DFT results

tantalum niobium oxide (Ta3NbO10) [No. 6], biaxial ε∥ = -3.6%, (001) plane by PBE0@PBE → calculated energy gap 4.79 eV
PbSi4C7 [No. 174], uniaxial [1-100] strain of +0.75% by HSE06@PBE → calculated energy gap 0.71 eV
W4S3Se5 [No. 156], +2% biaxial strain in (0001), no Poisson relaxation by LDA → calculated energy gap 0.33 eV
tin zinc sulfide (SnZnS2) [No. 187] by HSE06@PBE → calculated energy gap 1.96 eV
barium hafnium oxide (BaHf2O5) [No. 12], uniaxially strained by +2.25% along [010], zero transverse strain by HSE06@PBE → calculated energy gap 5.04 eV
In3PAs2 [No. 36] by HSE06 → calculated energy gap 0.75 eV; vs measured: In3PAs2 (alloy, F-43m): band gap 0.7 eV (0 K, transmission edge and photoluminescence)
yttrium indium gallium carbide (Y6InGaC2) [No. 225], using the Y6AlGaC2 cell parameters by HSE06 → calculated energy gap 0.00 eV
hafnium tungsten silicide (Hf4WSi5) [No. 166], external pressure of 12 GPa by r2SCAN → calculated energy gap 0.00 eV
In4AlN3P2 [No. 160] by PBE → calculated energy gap 0.00 eV
Sn3Ge3Si4 [Imm2], +0.75% biaxial strain in the (001) plane by PBEsol → calculated energy gap 0.00 eV
bismuth niobium selenide (BiNbSe4) [No. 187], biaxial ε∥ = -3.6%, (0001) plane by r2SCAN → calculated energy gap 0.00 eV
rutile titania, uniaxially strained by -2.4% along [001], zero transverse strain by GW (G0W0 from PBE) → calculated energy gap 3.20 eV; vs measured: unstrained TiO2 (rutile, P42/mnm): band gap 3.0 eV (bulk)
AlN, sheet by PBEsol → calculated energy gap 2.98 eV
YInN2 [P-3m1], at 4 GPa by HSE06@PBE → calculated energy gap 1.91 eV
IrCu2 [P-3m1] by PBEsol → calculated energy gap 0.00 eV
SnGeSi2O8 [No. 10], uniaxial [010] strain of +3% by HSE06@PBE → calculated energy gap 3.79 eV